DFT results

Within r²SCAN+rVV10, ZrSi4CGe4 (Imm2) is found to have a density of electronic states g(E) within roughly 0.2 eV on either side of the Fermi level of 0.201 states/eV per atom.
LiBiCl4 (C2/m) was studied in r²SCAN+D3(BJ), where its theoretical band gap equals 3.21 eV.
BaSrHfNbO6 (P4/nmm) was studied in PBEsol (remark: doubtful: it includes the strain energy of another functional's geometry), where its energy relative to the F-43m ordering equals -4.033 meV atom⁻¹.
Te (P3121) was studied in LDA, where its cell volume per atom equals 31.3 A^3/atom. Experiment gives it a volume of 33.99 Å³/atom (diffraction).
Within PBEsol, double perovskite Ba2YNbO6 (+3.6% shear deformation between [110] and [001]) is found to have a mean NN distance of 2.196 angstrom, a shortest Ba–neighbor distance in the first coordination shell of 2.915 angstrom and a distance from barium to the furthest atom in its first coordination sphere of 3.046 angstrom.
Within GFN1-xTB (tight binding), InAl3As4 (Amm2) is found to have a cell volume per atom of 22.0 A^3/atom.
Within PBE, SrZnOS (R3m) (at 4 GPa) is found to have a cell volume per atom of 17.2 A^3/atom.
An atomically thin sheet of BSb (both in-plane lattice constants changed by +3.6%) was studied in HSE06, where its electron affinity χ equals 4.22 eV.